Computed values

| Compound | Space group | Theory | Remark | Result | lab value |
|---|---|---|---|---|---|
| B2 MgAg | Pm-3m | optB86b-vdW | - | shear modulus (isotropic average) 29.9 GPa; Young's modulus of a randomly oriented polycrystal 78.5 GPa; isotropic Poisson's ratio 0.312; elastic tensor component C11 87.4 GPa; elastic tensor component C12 60.8 GPa; elastic tensor component C13 60.8 GPa | C11 85.35 GPa (beta', single crystal, 200 K), C12 59.3 GPa (beta', single crystal, 77 K) |
| CsSmCdSe3 | Cmcm | vdW-DF2 | - | volume per atom 35.4 Å³/atom | volume 31.66 Å³/atom (153 K, diffraction) |
| TmPO4 | I41/amd | vdW-DF2 | - | elastic tensor component C33 350 GPa; elastic tensor component C44 77.1 GPa; elastic tensor component C66 22.1 GPa | C44 67 GPa (zircon, earlier measurement), C66 16 GPa (zircon, earlier measurement) |
| cotunnite (lead dichloride) | - | r2SCANh | - | a-axis lattice constant 7.669 Å; b 4.551 Å; lattice parameter c 9.179 Å | a = 7.605 Å (compiled crystal data, on the paper's own axes) |
| mercury(II) telluride | F-43m | AM05 | - | E_form -0.19 eV per atom | formation enthalpy -33.9 kJ/mol (298 K) |
| Ba2O7Si2Zn | C2/c | DFT-PBEsol | - | static dielectric constant 9.8 | static permittivity 7 (polycrystal, microwave measurement) |
| B20 manganese silicide | P2_13 | OFR2 | - | net magnetization 0.50 μB/atom | saturation moment per atom 0.2 μB (B20, spontaneous moment per Mn; helimagnetic in zero field) |
| RuIn3 | P42/mnm | LAK | - | E_form -0.28 eV per atom | - |
| rock-salt europium monoselenide | - | hybrid DFT (HSE06) | - | ion-clamped dielectric constant 6.03 | electronic permittivity 5 |
| silver gold telluride AgAuTe4 | P2/c | optB88-vdW | - | K0 35 GPa | bulk modulus 41.1 GPa (low-pressure monoclinic P2/c, single crystal, 300 K, high-pressure XRD) |
| Cu3Au-type Cu3Pt | - | optB88-vdW | - | E_form -0.14 eV per atom | formation enthalpy -43.19 kJ/mol (powder, direct synthesis calorimetry) |
| NaCl-type lanthanum monotelluride | - | HSEsol | - | a-axis lattice constant 6.396 Å | a = 6.41 Å (rock-salt) |
| cobalt monophosphide | Pnma | revPBE | - | E_form -0.54 eV per atom | formation enthalpy -35 kcal/mol, or -0.759 eV/atom (298 K) |
| alpha-caesium chloride | - | revTPSS | - | E_form -2.01 eV per atom | formation enthalpy -443.04 kJ/mol (298 K) |
| intermetallic Sc5Pb3 | P6_3/mcm | rVV10 | - | a-axis lattice constant 8.592 Å; lattice parameter c 6.199 Å | a = 8.467, c = 6.158 Å (diffraction) |
| thallium mercury telluride Tl2Hg3Te4 | C2/c | OFR2 | - | volume per atom 32.0 Å³/atom | volume 31.42 Å³/atom (293 K, diffraction) |
| tetrapotassium hexaniobate | Pna2_1 | DFT-PBE | the highest of several in any direction | wavenumber of the LO mode at the zone centre 900 cm^-1 | - |
| fluorite cadmium difluoride | - | PET-OMAD, Reuss's bound at 300 K, on a structure that the potential relaxed and DFT didn't | - | K0 100 GPa | bulk modulus 106 GPa |
| gallium tin selenide Ga4SnSe7 | Pc | DFT-PBE | - | volume per atom 28.2 Å³/atom | volume 26.25 Å³/atom (293 K, diffraction) |
| rock-salt lead monoselenide | - | DFT (r2SCAN) | - | transverse optical phonon frequency at the Γ point 29.4 cm^-1 | zone-centre TO phonon 44 cm⁻¹ (300 K) |
| ferroelectric tin hexathiohypodiphosphate | - | HSE06, corrected for spin-orbit coupling | it relaxed far from the starting structure | calculated minimum direct band gap 2.96 eV | - |
| manganese tantalum oxide Mn3Ta2O8 | I4_1/a | MS2 | - | calculated VBM–CBM gap 1.96 eV | - |
| cubic europous fluoride | - | revPBE+D3 | - | elastic tensor component C33 107 GPa; elastic tensor component C44 25.0 GPa; elastic tensor component C66 25.0 GPa | C44 31.7 GPa (fluorite, single crystal, 77 K, ultrasonic) |
| rutile nickel difluoride | P4_2/mnm | HSE06+D3 | D3 may have made this false | calculated minimum direct band gap 5.98 eV | band gap 9.0 eV |